Simulation summary

Task: estimate the rev-vdW-DF2 result for trigonal iron thiogallate (spins alternating (0001) planes).
Answer: largest spin moment on one atom 3.215 μB and energy relative to the ferromagnetic start 1.02 meV per Fe atom

Task: estimate the r2SCANh result for RbCrVCl₆ (P-31c).
Answer: largest spin moment on one atom 3.048 μB

Task: estimate the optB86b-vdW result for alpha-manganese sulfate.
Answer: largest spin moment on one atom 4.532 μB
Experiment gives it an ordered moment of 4.8 μB (for Mn, 4.2 K, neutron powder diffraction).

Task: estimate the HSE06 result for vanadium monotelluride (Cmcm) (-1.2% uniaxial strain along [100]).
Answer: largest spin moment on one atom 2.436 μB

Q: What does HSE06 give for CsKMoOF5 (Imm2) (+1% biaxial strain in the (010) plane)?
A: The largest spin moment on one atom is 0.909 μB, the energy relative to the unstrained cell is -0.157 meV/atom and the mean in-plane stress, positive in tension is 0.138 GPa.

Task: estimate the rVV10 result for Mo₂Br₇Cl (Cm).
Answer: largest spin moment on one atom 0.726 μB

Task: estimate the PBEsol result for LiHfCoGe (F-43m) (on the lattice of LiHfIrGe).
Answer: largest spin moment on one atom 0.000 μB, Poisson's ratio (Hill average) 0.229, longitudinal speed of sound in a polycrystal 4.197 km/s, transverse speed of sound in a polycrystal 2.489 km/s and elastic Debye temperature 334.4 K

Task: estimate the LDA+U result for BaCoSe2O8 (R-3) (spins 120° spiral).
Answer: largest spin moment on one atom 2.707 μB and energy relative to the parallel start -0.043 meV per Co atom

Task: estimate the r2SCAN result for cesium cobalt trichloride (P6₃/mmc) (+0.75% biaxial strain in the (0001) plane).
Answer: largest spin moment on one atom 2.620 μB, energy relative to the unstrained cell 0.143 meV/atom and mean in-plane stress, positive in tension 0.305 GPa
In the lab, CsCoCl3 (P63/mmc) shows an ordered moment of 3.11 μB (for Co, extrapolated to 0 K, by neutron diffraction, on a single crystal).

Q: What does HSE06 give for FeBi2F8 (C2/m) (+1.5% biaxial strain in the (001) plane)?
A: The largest spin moment on one atom is 3.604 μB, the energy relative to the unstrained cell is 2.293 meV/atom and the mean in-plane stress, positive in tension is 1.620 GPa.

Task: estimate the vdW-DF-cx result for Sc₂ZrCo₃ (P4/mmm).
Answer: largest spin moment on one atom 0.377 μB

Task: estimate the HSE06 result for CoPSiO (Pmc2₁).
Answer: largest spin moment on one atom 1.944 μB